First-principles data

orthorhombic Pd2B (Pnnm), -3.6% biaxial strain in the (100) plane; DFT-r2SCAN; lattice constant a: 4.958 Å; lattice constant b: 4.950 Å; lattice constant c: 3.033 Å; density: 9.978 g/cm³; mean distance to the nearest neighbour: 2.090 Å; shortest distance from Pd to its first shell of neighbours: 2.090 Å [expt.: Pd2B (Pnnm): a = 4.692, b = 5.127, c = 3.11 Å (diffraction, on the paper's own axes); unstrained Pd2B (orthorhombic, Pnnm): density = 9.93 g/cm³ (theoretical density from lattice)]